* tetradymite (Bi2STe2) (space group R-3m, No. 166): HSE06 calculated lowest direct band-gap energy E_dir 0.753 eV; vs expt.: band gap 0.22 eV (polycrystal, from the Seebeck coefficient against temperature)
* rhombohedral Zn5HgSSe5 (space group R3, No. 146): PBEsol calculated lowest direct band-gap energy E_dir 0.834 eV
* monoclinic Cd4ZnSTeSe3 (space group C2, No. 5), +0.8% strain applied along the [010] axis: M11 calculated lowest direct band-gap energy E_dir 6.498 eV
* hexagonal chromium disilicide, under biaxial strain of +0.75% in the (0001) plane: HSE06 calculated lowest direct band-gap energy E_dir 1.607 eV, strain energy per atom 1.711 meV atom⁻¹, mean in-plane normal stress in the tension-positive convention 3.376 GPa; vs expt.: unstrained CrSi2 (P6222): smallest direct gap 0.67 eV (optical absorption)
* tetragonal WSe3 (tungsten triselenide) (space group P4/mbm, No. 127): optB88-vdW calculated lowest direct band-gap energy E_dir 0.509 eV
* andalusite (Al2SiO5), +5.4% shear deformation between [100] and [001]: LAK calculated lowest direct band-gap energy E_dir 5.497 eV; vs expt.: unstrained Al2SiO5 (andalusite, Pnnm): band gap 9.2 eV (300 K, normal-incidence specular reflectance)
* tetragonal CS2 (carbon disulfide) (space group P42/mnm, No. 136): HSE06 calculated lowest direct band-gap energy E_dir 3.795 eV
* trigonal Sr3Al3Si2SbO14 (space group P321, No. 150), under biaxial strain of -1.5% in the (0001) plane: RS-DDH calculated lowest direct band-gap energy E_dir 7.580 eV
* rhombohedral Ba2LaBiO6 (space group R-3, No. 148): DSH calculated lowest direct band-gap energy E_dir 4.725 eV; vs expt.: Ba2LaBiO6 (monoclinic double perovskite, C2/m): optical gap 1.77 eV (powder, diffuse reflectance)
* monoclinic C6H6ClN (chloroaniline) (space group P21/m, No. 11): r2SCANh calculated lowest direct band-gap energy E_dir 4.741 eV
* Zr2TiS2Se4 (space group P3m1), +2% biaxial strain in the (0001) plane: HSEsol calculated lowest direct band-gap energy E_dir 0.910 eV
* rhombohedral ScZn2SbO6 (space group R3, No. 146): HSE12s calculated lowest direct band-gap energy E_dir 4.822 eV
* tetragonal Na2LiPSe4 (space group I-4, No. 82): WC calculated lowest direct band-gap energy E_dir 1.264 eV
* trigonal KTlZn2As2 (space group P-3m1, No. 164), lattice fixed to that of KTlZn2P2: r2SCAN-L calculated lowest direct band-gap energy E_dir 1.101 eV
* trigonal TiZr3S4Se4 (space group P3m1, No. 156), +1% strain applied along the [1-100] axis: rev-vdW-DF2 (remark: doubtful: the gap is so narrow that the bands may be crossed or inverted) calculated lowest direct band-gap energy E_dir 0.218 eV
* monoclinic C8H6N2S6 (space group P21/c, No. 14): DSH calculated lowest direct band-gap energy E_dir 1.951 eV
* monoclinic CaTiGe2O7 (space group C2, No. 5), under biaxial strain of -0.5% in the (001) plane: HSE06 calculated lowest direct band-gap energy E_dir 5.054 eV, strain energy per atom 0.456 meV atom⁻¹, mean in-plane normal stress in the tension-positive convention -1.000 GPa
* C8H6Se2 (space group P21/c), at 3 GPa: HSE06+D3 calculated lowest direct band-gap energy E_dir 3.250 eV, mh* (harmonic average over directions) 1.659 m0
* Sr3MoO6 (space group C2/m), at 10 GPa: HSE06 calculated lowest direct band-gap energy E_dir 4.040 eV, median optical transition energy 9.765 eV
* orthorhombic CH4N2O (space group Pnma, No. 62), external pressure of 6 GPa: rVV10 calculated lowest direct band-gap energy E_dir 4.747 eV
* rhombohedral Zn2Sc3AlO8 (space group R-3m, No. 166), lattice fixed to that of Zn2Ga3AlO8: HSEsol calculated lowest direct band-gap energy E_dir 5.438 eV
* Zn7HgSe7Te (space group P3m1), -2% uniaxial strain along [0001]: PBE0 calculated lowest direct band-gap energy E_dir 1.930 eV
* SrPdSb2O6 (space group R3): r2SCANh calculated lowest direct band-gap energy E_dir 1.373 eV
* rhombohedral LiAl2IO6 (space group R3, No. 146), lattice fixed to that of LiNi2IO6: HSE06 calculated lowest direct band-gap energy E_dir 4.728 eV
* triclinic Al2Si4S11 (space group P-1, No. 2): r2SCANh calculated lowest direct band-gap energy E_dir 3.094 eV
* orthorhombic SnH3Cl (space group Cmc21, No. 36): HSE06+D3 calculated lowest direct band-gap energy E_dir 5.905 eV, mh* (harmonic average over directions) 1.654 m0
* monoclinic LiNCO (space group Pm, No. 6): r2SCAN50 calculated lowest direct band-gap energy E_dir 8.839 eV, median optical transition energy 11.63 eV
* rhombohedral LuSiO (space group R-3m, No. 166), +2.25% shear deformation between [11-20] and [1-100]: HSE06 calculated lowest direct band-gap energy E_dir 1.654 eV, mh* (harmonic average over directions) 0.617 m0, strain energy per atom 1.821 meV atom⁻¹, σ_shear 1.586 GPa
* orthorhombic Cu2MgCl4 (space group Aem2, No. 39), external pressure of 0.5 GPa: r2SCAN0 calculated lowest direct band-gap energy E_dir 3.903 eV
* cubic Ba6SnO8 (space group Fm-3m, No. 225), (001)-plane biaxial strain: +3%, cell clamped out of plane: LDA calculated lowest direct band-gap energy E_dir 1.632 eV
* monoclinic SeBr3 (space group Cm, No. 8): DD-r2SCANH calculated lowest direct band-gap energy E_dir 2.898 eV
* triclinic H3Se2 (space group P1, No. 1): PBEsol+D3(BJ) calculated lowest direct band-gap energy E_dir 2.442 eV